We ran GFN1-xTB (tight binding) on In7PAs6 [R3] and found that its volume is 27.9 Å³ per atom.
When RbLuSe2 [R-3m] (shear strain of +2.25% between the [11-20] and [1-100] directions) is calculated with DFT-PBE, the mean distance to the nearest neighbour is 2.981 Å, the shortest distance from Lu to its first shell of neighbours is 2.834 Å and the longest distance from Lu to its first shell of neighbours is 2.866 Å.
We ran DFT (LDA) on Ge3C [Cm] and found that its density of states within about 0.4 eV of the Fermi level is 0.162 states/eV per atom.
We ran DFT-PBEsol on EuSrTi2O6 [I-42m] (biaxially strained by +1% in the (100) plane) and found that its volume is 11.8 Å³ per atom.
When marcasite-type OsP2 is calculated with DFT-PBE (remark: doubtful), the mean electronic relative permittivity is 18.19 and the long-wavelength refractive index (mean over directions) is 4.265.
We ran rigid-ion Morse (force field) on ZnSiO3 [C2/m] (+3% uniaxial strain along [010]) (remark: doubtful: it relaxed to a cell whose proportions differ from the given one's by over 8%) and found that its volume is 10.8 Å³ per atom. Experiment gives unstrained ZnSiO3 (C2/c) a volume of 11.05 Å³/atom (diffraction).
We ran DFT (LDA) on SnPbSi [C2/m] and found that its density of states within about 0.2 eV of the Fermi level is 0.403 states/eV per atom, its shear modulus (Hill average) is 14.80 GPa and its Young's modulus (Hill average) is 40.13 GPa.
We ran GW (G₀W₀@PBEsol) on GaB2N3 [Imm2] (-1.6% biaxial strain in the (001) plane) and found that its calculated band gap is 3.95 eV.
When AlGaO3 [R-3] is calculated with DFT-PBE, the volume is 9.4 Å³ per atom.
When PbHgS2 [R3m] (at 3 GPa) is calculated with DFT (LDA) (remark: doubtful: the gap is so narrow that the bands may be crossed or inverted), the calculated smallest direct gap is 0.894 eV.
When SrYCo4C4 [F222] is calculated with DFT-PBEsol, the formation energy is -0.11 eV per atom.
We ran PBE+D3(BJ) on Na6O2BrI [P4/mmm] and found that its hole mass (harmonic mean over directions) is 1.340 m_e.